Formula	Symmetry	System	Theory	Remark	Result	experimental value
PbBe4SSe4	Imm2	-	PET-MAD-S 1.6 (machine-learned potential)	-	formation energy -0.78 eV per atom	-
Bi5SbSe4Te5	Cm, No. 8	-	LDA	-	formation energy -0.25 eV per atom	-
Ti2CO2	I-4m2, No. 119	P = 9 GPa	PBEsol	without LO-TO splitting	highest zone-center phonon 739 cm⁻¹	-
FeGeO3 (iron metagermanate)	C2/c, No. 15	-1.5% biaxial strain parallel to (001)	PBE	-	volume 11.8 Å³ per atom	unstrained FeGeO3 (C2/c): volume = 11.36 Å³/atom (diffraction)
delta-H3AlO3	-	+1% biaxial strain parallel to (001)	MACE-MPA-0 (machine-learned potential)	-	volume 7.1 Å³ per atom	unstrained H3AlO3 (P21/c): volume = 7.54 Å³/atom (diffraction)
Nb2As3	C2/m	-	SevenNet-l3i5 (machine-learned potential)	-	formation energy -0.51 eV per atom	-
NiSi	Pmmn	-	PET-OMat-S (machine-learned potential)	without LO-TO splitting	highest zone-center phonon 412 cm⁻¹	NiSi (Pnma): highest zone-centre phonon = 398 cm⁻¹ (film, Raman scattering at room temperature)
ordered Ga0.5Sc0.5N	P3m1, No. 156	-	GW (G0W0@PBEsol)	-	computed band gap 3.13 eV	-
NbTaRuCo5	Pmm2, No. 25	-	LAK	-	density of states within about 0.2 eV of the Fermi level 0.666 states/eV per atom	-
Ru2Rh3Co3	P3m1, No. 156	(0001) biaxial strain, ε∥ = +3%, ε⊥ = 0	PBEsol	-	computed band gap 0.00 eV	-
PtNiAl2	P2_1, No. 4	-	LDA	doubtful	density of states within about 0.2 eV of the Fermi level 0.223 states/eV per atom	-
SrSnTe3	P6_3/mmc, No. 194	-	PBEsol	-	computed band gap 0.00 eV	-